Calculated properties

crystal, symmetry, case, theory, remark, result, measured
MgZn3Te2SSe, Amm2, -, GGA-PBEsol, -, energy of formation -0.7 eV per atom, -
Y2CdCu3, "P4mm, No. 99", -, HSE06 hybrid DFT, doubtful: it includes the strain energy of another functional's geometry, energy of formation -0.2 eV per atom, -
Zn6S5Se, Pmm2, -, GGA-PBEsol, -, volume 20 Å³ per atom, -
AuCuGa2Te4, I-42m, -, PET-OMAD-S+D3(BJ) (machine-learned potential), without LO-TO splitting, top optical phonon 222 cm⁻¹, -
Au2Cu3In, "P-6m2, No. 187", -, r2SCAN+SOC, -, density of states within about 0.2 eV of the Fermi level 0.273 states/eV per atom, -
HgPbSe2, "Pmc2_1, No. 26", -, AM05, -, mean electron mass 0.48 electron masses, -
tetracobalt nitride, "Pm-3m, No. 221", biaxially strained by +2.4% in the (001) plane, PBEsol+DMFT, -, largest lasting moment of a d shell in the paramagnet 1.792 μB; largest instantaneous moment of a d shell 1.943 μB, -
TiNbTaC3, "Imm2, No. 44", -, r2SCAN meta-GGA, -, volume 11 Å³ per atom, -
rock-salt zirconium monocarbide, -, biaxially strained by -3% in the (110) plane, GGA-PBEsol, -, volume 12 Å³ per atom, "unstrained ZrC (Fm-3m): volume = 12.98 Å³/atom (298 K, diffraction)"
Rh2Ni3, Immm, "-1.5% biaxial strain in the (100) plane, other dimensions held", optB88-vdW, -, density of states within about 0.2 eV of the Fermi level 1.941 states/eV per atom; spin polarisation near the Fermi level -0.50 %; largest spin moment on one atom 0.223 μB, -
ZrTa2N, "P4/nmm, No. 129", -, PET-MAD-S 1.6 (machine-learned potential), -, energy of formation -1.0 eV per atom, -
Ta4WRe, "P4/mmm, No. 123", -, r2SCAN meta-GGA, -, density of states within about 0.2 eV of the Fermi level 0.630 states/eV per atom, -